compound; symmetry; system; functional; remark; result; experimental value
Ge6TiTe8; R-3; -; r²SCAN50; -; theoretical minimum direct band gap 3.003 eV; -
tetragonal Mo2B; I4/mcm; +1% biaxial strain in the (001) plane; r2SCAN; -; out-of-plane strain ε⊥ for the (001) orientation -0.846 %; -
Rh4PtSi2; R-3m; -; MACE-MPA-0 (machine-learned potential); -; volume 14.5 Å3/atom; -
CaPb3Ge2O8; C2; -1% [010] uniaxial strain; r²SCAN+SOC; doubtful; reciprocal of the direction-averaged inverse hole effective mass 2.064 m0; -
CrS (chromium monosulfide); P63/mmc; -; r2SCAN; "not the ground state; doubtful"; volume 16.7 Å3/atom; volume 14.81 Å³/atom (diffraction)
MgV5O12; C2; +1% [100] uniaxial strain; PBEsol; -; volume 13.2 Å3/atom; -
InAl4N2P3; I-4m2; -; LDA; -; density of states within about 0.2 eV of the Fermi energy 0.094 states/eV per atom; -
Pb2MgSe3; Immm; +3% biaxial strain in the (001) plane, other dimensions held; DD-r²SCANH; -; theoretical minimum direct band gap 1.772 eV; -
ordered ZrPtSe2.5Te1.5; Pm; +1.6% [100] uniaxial strain; r²SCAN+rVV10; -; volume 25.5 Å3/atom; -
Ge4SeS3; P1; -; HSE06; -; theoretical energy gap 0.95 eV; -
Sr2ScIn3O8; R-3m; constrained to the Sr2In3GaO8 lattice; PBEsol; -; electron effective mass 0.33 m0; -
Y2CrMoCSi2; Cm; -; PET-OMat-S (machine-learned potential); -; lowest zone-center optical phonon frequency (negative if imaginary) 146.3 cm^-1; -
FeF3; Pm-3m; spins parallel; PBEsol; doubtful; density of states within about 0.4 eV of the Fermi energy 0.370 states/eV per atom; -
CoAu2Ni3Si6; P4mm; -; PBEsol; -; volume 12.9 Å3/atom; -
C6H6O7; P212121; at 0.5 GPa; rVV10; doubtful; reciprocal of the direction-averaged inverse hole effective mass 8.188 m0; -
Pt2AgCuAl6; P3m1; -; PBEsol; -; density of states within about 0.2 eV of the Fermi energy 0.208 states/eV per atom; -
KTlI2; R-3m; -; N12; -; electron effective mass 0.42 m0; -
La2Sc3Ga2N7; I4mm; -; MS0; -; theoretical energy gap 0.00 eV; -
NaLiBa2Nb4O12; I4/mmm; at 3 GPa; r2SCAN; -; density of states within about 0.4 eV of the Fermi energy 0.177 states/eV per atom; -
TiMoSe2Te2; P3m1; (0001) in-plane biaxial strain of +1.6%; r2SCAN; doubtful: the average over energy may be far from the value at the Fermi level itself, and can even change the other way; density of states within about 0.2 eV of the Fermi energy 0.283 states/eV per atom; -
ordered HgS0.6Se0.2Te0.2; R3m; -; PBEsol; -; E_f -0.06 eV atom⁻¹; -
CsNa2TaSe3O; Cm; -; LDA; -; reciprocal of the direction-averaged inverse hole effective mass 1.104 m0; -
In4Te3 (tetraindium tritelluride); Pnnm; (100) in-plane biaxial strain of -3%; r2SCAN; -; "unit-cell parameter a 13.21 Å; unit-cell parameter b 15.52 Å; lattice constant c 4.337 Å; density 6.291 g/cm3; mean distance to the closest neighbouring atom 2.879 Å; minimum distance from In to its nearest neighbors 2.779 Å"; In4Te3 (Pnnm): a = 12.749 Å (single crystal, single-crystal X-ray diffraction, on the paper's own axes)
Fe9Co2Mn; P4/mmm; -; r2SCAN; -; volume 11.8 Å3/atom; -
BaMg2LaNi; P4/mmm; -; r2SCAN; -; volume 29.4 Å3/atom; -
ordered Ge2.5Si1.5C3; Cm; (001) in-plane biaxial strain of -1%; LDA; -; density of states within about 0.4 eV of the Fermi energy 0.101 states/eV per atom; -
MoMnIrGe; F-43m; -; SevenNet-l3i5 (machine-learned potential); -; "longitudinal sound velocity vl (polycrystalline) 4.448 km/s; transverse wave speed cT in a polycrystalline solid 1.446 km/s; Debye temperature derived from elastic moduli 202.6 K"; -
WMn2B4; Immm; +4.5% biaxial strain in the (010) plane; PBEsol; -; volume 8.9 Å3/atom; -
C32H30O8S2; P-1; under an applied pressure of 1 GPa; vdW-DF-cx; -; reciprocal of the direction-averaged inverse hole effective mass 5.464 m0; -
S (sulphur); Pnnm; (001) in-plane biaxial strain of +3%; rev-vdW-DF2; -; volume 26.5 Å3/atom; unstrained S (Pnnm): volume 26.05 Å³/atom (diffraction)
trigonal tellurium; -; -; HSE06; doubtful: it relaxed to a cell whose proportions differ from the given one's by over 8%; lowest zone-center optical phonon frequency (negative if imaginary) 83.09 cm^-1; -
CdSc4Sb4Se; R3m; -; HSE06; -; theoretical minimum direct band gap 1.919 eV; -